Crystal	Symmetry	Case	Theory	Remark	Result	measured
rutile iron(II) fluoride	P4₂/mnm, no. 136	uniaxial strain ε = +2% along [100]	MS2	-	calculated band gap 1.4 eV	-
Fe2Pt2Co3	I4/mmm	-	MACE-MPA-0 (machine-learned potential)	without LO-TO splitting	highest zone-center phonon 248 cm⁻¹	-
monoclinic ScYN₂	P2/m, no. 10	-	PET-OMAD-S (machine-learned potential)	-	lowest optical phonon at the zone centre (negative if imaginary) 121.9 cm⁻¹	-
monoclinic bismuth titanate	C2/m, no. 12	pressure: 12 GPa	PBE	-	lattice constant a 5.387 Å; lattice constant b 5.342 Å; lattice constant c 16.08 Å; density 8.514 g/cm³; mean distance to the nearest neighbour 1.991 Å; shortest distance from O to its first shell of neighbours 1.756 Å	Bi4Ti3O12 (phase not stated) at ambient pressure: density 7.8 g/cm³ (single crystal, pycnometric)
tetragonal WSiAs	P4/nmm, no. 129	-	PBE	-	bulk modulus 168 GPa	-
Ga4TeSe2S	P3m1	+0.5% uniaxial strain along [11-20]	PBE+D3(BJ)	-	lattice constant a 3.818 Å; lattice constant c 15.97 Å; density 4.898 g/cm³; mean distance to the nearest neighbour 2.472 Å; shortest distance from Ga to its first shell of neighbours 2.418 Å; longest distance from Ga to its first shell of neighbours 2.613 Å	-
rhombohedral ordered Mg₀.₂₅Cd₀.₅Zn₀.₂₅S	R3m, no. 160	-	PBEsol	without LO-TO splitting	highest zone-center phonon 373 cm⁻¹	-
NaI	Fm-3m	+2.4% biaxial strain in the (110) plane	GLLB-SC	-	calculated smallest direct gap 6.529 eV	unstrained NaI (Fm-3m): band gap 5.8 eV
tetragonal Pb₂TiNbO₆	P4/mmm, no. 123	-	SCAN	-	density of states within about 0.2 eV of the Fermi level 0.251 states/eV per atom	-
orthorhombic CaHf₂O₅	Cmcm, no. 63	+0.75% (001) biaxial strain	MACE-MPA-0 (machine-learned potential)	-	energy relative to the unstrained cell 1.448 meV/atom; mean in-plane stress, positive in tension 2.089 GPa	-
monoclinic MnCoSb₄	P2/m, no. 10	-	PBE	-	magnetic moment 0.3 μB per atom	-
rhombohedral LaNi₃B₄O₁₂	R32, no. 155	-	SevenNet-0 (machine-learned potential)	-	shear modulus (Hill average) 17.42 GPa; Young's modulus (Hill average) 49.23 GPa; elastic constant C11 149.5 GPa; elastic constant C12 134.1 GPa; elastic constant C13 58.53 GPa; elastic constant C33 104.7 GPa	-
cubic cesium lead fluoride	-	-	PET-OMAD-S (machine-learned potential)	-	volume 22 Å³ per atom	volume 22.12 Å³/atom (diffraction)
trigonal ordered In₀.₂₅Ga₀.₇₅Se₀.₇₅S₀.₂₅	P3m1, no. 156	+1.2% (0001) biaxial strain	PBE+D3(BJ)	-	electron effective mass 0.10 electron masses	-
brookite TiO2	Pbca	-	r2SCAN	doubtful: it includes the strain energy of another functional's geometry	formation energy -3.4 eV per atom	formation enthalpy -941.8 kJ/mol (brookite, 298 K)
rhombohedral PbSnTe₂	R-3m, no. 166	-	PBE	without LO-TO splitting	highest zone-center phonon 107 cm⁻¹	Pb0.5Sn0.5Te (alloy, cubic rocksalt, Fm-3m): highest zone-centre phonon 41.13 cm⁻¹ (300 K, inelastic neutron scattering)